Ga4Se3S (P63mc) by r²SCAN+rVV10 → average volume per atom 24 A^3/atom
Al5Cu4Zn (P-3m1) by r²SCAN → average volume per atom 14 A^3/atom
AsAuK2S4 (P21/m) by r²SCAN+rVV10 → average volume per atom 26 A^3/atom
Rb4Te4Zr (P42/nmc) by r²SCAN+rVV10 → average volume per atom 46 A^3/atom
HfMoO5 (C2/c) by HSE06 → average volume per atom 17 A^3/atom
KYMg17 (R3m) by r²SCAN → average volume per atom 25 A^3/atom
NaO6SrTa2 (Cmmm) by r²SCAN+rVV10 → average volume per atom 12 A^3/atom
Er2GaS (Cmcm) by r²SCAN → average volume per atom 21 A^3/atom
tetragonal SrSnO3 (I4/mcm) by r²SCAN+rVV10 → average volume per atom 13 A^3/atom [experiment: SrSnO3 (Pnma): volume = 13.13 Å³/atom (diffraction)]
Ir2La6Pt (P-31m) by r²SCAN → average volume per atom 34 A^3/atom
O8Pr2SbV (I-4m2) by r²SCAN → average volume per atom 16 A^3/atom
dysprosia (Ia-3), NM calculation by r²SCAN+U → average volume per atom 15 A^3/atom [experiment: Dy2O3 (Ia-3): volume = 15.01 Å³/atom (diffraction)]
Hf27MoN54Zr26 (P-1) by r²SCAN → average volume per atom 12 A^3/atom
BiHg2I (P-4m2), NM calculation by r²SCAN+rVV10 → average volume per atom 39 A^3/atom
BeCdS2 (Pna21) by HSE06 → average volume per atom 19 A^3/atom
Mo2Pd3 (I4/mmm) by r²SCAN → average volume per atom 15 A^3/atom
AlAu2Ti (Fm-3m) by r²SCAN → average volume per atom 16 A^3/atom
orthorhombic lead hafnate (Pbam) by HSE06 → average volume per atom 14 A^3/atom [experiment: volume = 14.12 Å³/atom (diffraction)]
zinc-blende cadmium sulphide (F-43m) by r²SCAN → average volume per atom 25 A^3/atom [experiment: volume = 24.81 Å³/atom (diffraction)]
Bi3S2Te (P-3m1) by r²SCAN+D4 → average volume per atom 30 A^3/atom
ZnC4O4N6H10Cl2 (P21/c) by HSE06+D3 → average volume per atom 10 A^3/atom [experiment: volume = 10.23 Å³/atom (diffraction)]
BGa7Se20 (Cm) by rev-vdW-DF2 → average volume per atom 24 A^3/atom
Fe5Ir (Cmmm) by r²SCAN → average volume per atom 12 A^3/atom
GaO3Sc (P63cm) by HSE06 → average volume per atom 11 A^3/atom
In2S3TeZn (P2/m) by r²SCAN+rVV10 → average volume per atom 25 A^3/atom
SnYb (P4/mmm) by r²SCAN → average volume per atom 26 A^3/atom [experiment: volume = 27.06 Å³/atom (diffraction)]
gittinsite (CaO7Si2Zr) by GGA-PBEsol → average volume per atom 12 A^3/atom [experiment: volume = 12.38 Å³/atom (diffraction)]
B2 CdY (Pm-3m) by r²SCAN → average volume per atom 26 A^3/atom [experiment: volume = 25.72 Å³/atom (diffraction)]
chalcopyrite zinc tin phosphide (I-42d) by HSE06+D3 → average volume per atom 22 A^3/atom
O16P5Ti2 (P2/c) by r²SCAN → average volume per atom 14 A^3/atom
Sc3MgIn4 (P4/mmm) by r²SCAN → average volume per atom 22 A^3/atom
kesterite Ag2GeS4Zn (I-4) by HSE06 → average volume per atom 22 A^3/atom